At the PBE level, orthorhombic Au1 I2 K5 O2 (space group No. 55) shows a calculated smallest direct gap of 1.86 eV.
At the HSE06 level, rock-salt barium monotelluride shows a calculated smallest direct gap of 2.71 eV.
According to HSE06, tetragonal Ba1 P4 (space group No. 137) has a calculated smallest direct gap of 1.96 eV.
At the HSE06 level, tetragonal As1 Li1 Mn1 (space group No. 129) shows a calculated smallest direct gap of 1.90 eV and a mass per unit volume of 4.04 g cm⁻³. As measured, it has a density of 4.02 g/cm³ (LiMnP type, measured density).
At the HSE06 level, orthorhombic Rb2 Te3 (space group No. 62) shows a calculated smallest direct gap of 1.64 eV.
At the LDA level, monoclinic Hf1 I6 In2 (space group No. 14) shows a calculated smallest direct gap of 1.33 eV.
According to r²SCANh, BiTaO4 (space group Pnc2) has a calculated smallest direct gap of 4.53 eV and a mass per unit volume of 9.22 g cm⁻³. In experiments on BiTaO4 (phase not stated), the density is 9.149 g/cm³ (from XRD lattice parameters). In experiments on BiTaO4 (P-1), the band gap is 3.06 eV (powder, UV-vis diffuse reflectance).
At the HSE06 level, tetragonal Ca1 Na2 Sb2 (space group No. 127) shows a calculated smallest direct gap of 0.24 eV.